Calculated properties

With PET-OMat-S (machine-learned potential), we obtain for Cd3HgZn2Se6 (Cm) a Debye temperature Θ_D from the average sound velocity of 196.0 K. With r²SCAN+rVV10, we obtain for Cs2RbInI4 (cesium rubidium indium iodide) (P2/m) a calculated smallest valence-to-conduction band gap at the same k-point of 3.264 eV. Calculations on MgZnO2 (magnesium zinc oxide) (R3m) (at a pressure of 2.5 GPa) with hybrid DFT (HSE06) yield a calculated smallest valence-to-conduction band gap at the same k-point of 3.445 eV. As measured, MgZnO2 (alloy, P63mc) has a band gap of 4.5 eV (film). Calculations on intermetallic Co2AuIn (P4/mmm) with DFT (PBEsol) yield an average volume per atom of 14.1 Å3/atom. With DFT (r2SCAN), we obtain for CaLaBiTe (calcium lanthanum bismuth telluride) (R3m) a CBM effective mass of 0.30 mₑ. With PET-OMAD-S (machine-learned potential), we obtain for Cd3Sn2Se4Te (R3m) a B_0 of 56 GPa. Calculations on YTi2Al9 (P-3m1) with DFT (PBEsol) yield a B_0 of 100 GPa. Calculations on intermetallic AgAl4 (R-3m) ([11-20] axis strained uniaxially by -1%) with EAM (force field) yield an average volume per atom of 16.6 Å3/atom. With PET-OMat-S (machine-learned potential), we obtain for Al2Ga2Sb3P (Cmm2) an average volume per atom of 27.6 Å3/atom. Calculations on InAlN2 (indium aluminum nitride) (P3m1) (+0.5% isotropic strain within the (11-20) plane) with DFT (r2SCAN) yield a calculated smallest valence-to-conduction band gap at the same k-point of 1.312 eV. Experimentally, Al0.5In0.5N (alloy, wurtzite, P63mc) has an optical gap of 2.56 eV (film, sputtered on sapphire, degenerate n-type 10^20-10^21 cm-3, Burstein-Moss shifted). Calculations on intermetallic NiAu4Ag (P4/mmm) with DFT (r2SCAN) yield an average volume per atom of 16.3 Å3/atom. With DFT (r2SCAN), we obtain for LaCo5Al2 (I4/mmm) a minimum optical phonon frequency ω_min at the Γ point (imaginary modes negative) of 80.73 cm^-1.